Calculated properties

GW (G₀W₀@HSE06) gives 1T-PtS2 (at 1.5 GPa) a calculated smallest direct gap of 1.589 eV. DFT-HSE06 gives LaYO3 [P3m1] (-2.25% biaxial strain in the (0001) plane, other dimensions held) a calculated smallest direct gap of 5.991 eV. HISS predicts that Ca2Cu2PAs [P-6m2] has a calculated smallest direct gap of 1.768 eV. SCAN predicts that MgCdZn2O4 [Pmm2] has a calculated smallest direct gap of 1.155 eV. DD-RSH-CAM gives Rb6OTe2 [P-3m1] (on the lattice of Cs6OTe2) a calculated smallest direct gap of 3.101 eV. PBE0 gives KMgN3O6 [R3] a calculated smallest direct gap of 5.379 eV. r²SCAN+rVV10 predicts that InSbS3 [C2/m] (+1% biaxial strain in the (100) plane, other dimensions held) has a calculated smallest direct gap of 1.445 eV. As measured, unstrained Ba2WO5 (Pnma) has a band gap of 3.9 eV (powder, UV-vis diffuse reflectance). DFT-HSE06 predicts that Ba2WO5 [Pnma] (+3.6% uniaxial strain along [100], other dimensions held) has a calculated smallest direct gap of 4.345 eV. r²SCAN0 gives HgMgSe2 [Pmc21] (+3.6% biaxial strain in the (001) plane, other dimensions held) a calculated smallest direct gap of 2.251 eV. GW (G₀W₀@r²SCAN) gives B6P2AsSb3 [P3m1] a calculated smallest direct gap of 1.447 eV. DFT-HSE06 gives CaSn2Se3 [Immm] (+1.5% shear strain between [001] and [010]) (remark: doubtful: the cell may not be fully relaxed) a calculated smallest direct gap of 1.002 eV, an energy relative to the unstrained cell of 0.286 meV/atom and a shear stress of 0.275 GPa. DFT-PBEsol predicts that KAgO2 [C2/c] has a calculated smallest direct gap of 1.563 eV.